When TaAlO4 (alumotantite, Pbcn) is measured, the density is 7.47 g/cm³. TaAlO4 [No. 109] was studied in r2SCAN, where its crystal density equals 7.30 g/cm³, its ΔE vs. competing phases equals 42 meV per atom and its cohesive energy equals 6.99 eV per atom.
Within HSE06, NaCsO [No. 129] is found to have a calculated VBM–CBM gap of 3.07 eV.
Cs3Li2Tl5O10 [P3m1] was studied in r2SCAN, where its average volume per atom equals 16.2 Å³ per atom.
4H-SiC, doped with 10^17.7 cm⁻³ Al, grown at 1550 °C with anion share 1 and 10^−1 bar of hydrogen, annealed at 1200 °C was studied in VASP (PBEsol with hybrid band edges) (remark: hydrogen from H2 or its compound with the anion, whichever gives it the lower chemical potential), where its log10 of the p-type carrier density in 1/cm³ equals 15.69, its decimal logarithm of the compensation charge density in cm⁻³ equals 12.62, its base-10 logarithm of the equilibrium solubility in cm⁻³ equals 19.36 and its dopant supersaturation equals -1.10 eV.
Within our DFT code (r2SCAN), Cu2O:N ([N] = 10^15 cm⁻³, growth temperature 650 °C, anion share 0) (remark: in holes, at the solubility limit) is found to have a log₁₀ of the upper limit on doping in cm⁻³ of 19.27.
Within PBEsol, harmonic, LaLuCu2 [Fm-3m] is found to have a lowest Γ-point optical phonon frequency (PBEsol, negative if imaginary) of 70 cm⁻¹, a PBEsol maximum zone-center phonon frequency without the nonanalytic term of 135 cm⁻¹, a PBEsol frequency of the softest cell-doubling mode (negative values denote imaginary modes) of 21 cm⁻¹, a largest imaginary phonon frequency from PBEsol (shown as negative, 0 if none) of 0 cm⁻¹, a maximum phonon frequency (PBEsol) of 135 cm⁻¹ and a PBEsol mean phonon frequency ⟨ω⟩ of 86 cm⁻¹.
a solid solution of 38 mol% AlSb in GaSb, Zn-doped at a level of 10^19.9 cm⁻³, after growth at 500 °C with anion share 0.55 was studied in HSE (33% exact exchange) defect energies in mass action, where its log10 of the p-type carrier density in 1/cm³ equals 19.90, its decimal logarithm of the compensation charge density in cm⁻³ equals 15.07, its base-10 logarithm of the equilibrium solubility in cm⁻³ equals 20.14 and its dopant supersaturation equals -0.103 eV.
Within r2SCAN, Co2YB2C [No. 139] is found to have a formation energy of -0.42 eV per atom.
Measurements on MoSi2 (I4/mmm) find a density of 6.24 g/cm³ (C11, tetragonal, X-ray). α-MoSi2 was studied in r2SCAN, where its crystal density equals 6.30 g/cm³, its ΔE vs. competing phases equals -149 meV per atom, its cohesive energy equals 5.46 eV per atom and its total DOS at the Fermi energy equals 0.07 per eV per atom.
As measured, ZrBaO3 (Pm-3m) has a density of 6.26 g/cm³ (pycnometry). Within r2SCAN+rVV10, cubic ZrBaO3 is found to have a crystal density of 6.23 g/cm³, a ΔE vs. competing phases of -73 meV per atom and a cohesive energy of 7.02 eV per atom.
GaP, doped with 10^17.6 cm⁻³ Zn, grown at 900 °C with anion share 0.3 and 10^−2 bar of hydrogen, annealed at 500 °C was studied in our DFT code (r2SCAN), where its log10 of the p-type carrier density in 1/cm³ equals 17.53, its acceptor level measured from the valence-band edge equals 0.0431 eV and its dopant supersaturation equals -1.09 eV.
Within r2SCAN, Al4ThLa [No. 191] is found to have a net magnetization of 0.00 μB/atom.
The (0001) surface of CsYZr3N5 [P63mc] (another cut) was studied in r2SCAN+rVV10, where its surface energy per unit area equals 1.21 J m⁻².
Ga3Nb2Ti3 [No. 193] was studied in r2SCAN, where its formation energy equals -0.42 eV per atom.
CsC6 [P63/mmc] was studied in r2SCAN+rVV10, where its net magnetization equals 0.00 μB/atom.
The (112) surface of WBe12 [I4/mmm] was studied in r2SCAN, where its surface energy per unit area equals 2.58 J m⁻².
Within r2SCAN+rVV10, Al2Cu2SeS3 [No. 6] is found to have a formation energy of -0.89 eV per atom.
a (210)-oriented spinel-type MoLi2O4 surface was studied in r2SCAN (remark: perhaps lowered by a distortion), where its surface energy per unit area equals 0.57 J m⁻².
Within VASP (PBE, initial state), the H2N–Si–O–Si–NH2 dimer under −2% strain is found to have a nitrogen 1s binding-energy shift ΔE_B of -0.43 eV and a 2p core-level shift (CLS) of the right-hand silicon atom of 0.87 eV.
Ca2(PF6)2ClF [P-1] was studied in PBEsol ΔSCF, scaled to measurement, where its lowest Ce³⁺ 4f–5d absorption energy equals 4.35 eV and its emission energy E_em of the 5d → 4f transition of Ce³⁺ equals 4.16 eV.
ZrO4Te [No. 14] was studied in r2SCAN+D4, where its crystal density equals 6.07 g/cm³.
RbKSiF6 [F-43m] (site: Rb) was studied in r2SCAN+U ΔSCF estimate, scaled to measurement, where its estimated position of the lowest-energy 4f–5d absorption of divalent europium equals 3.90 eV.
Within r2SCAN, La2N [R-3m] is found to have a crystal density of 6.07 g/cm³, a cohesive energy of 5.23 eV per atom and a total DOS at the Fermi energy of 0.479 per eV per atom.
Within r2SCAN+rVV10, a (111)-oriented CaF2-type UN2 surface is found to have a surface energy per unit area of 1.48 J m⁻².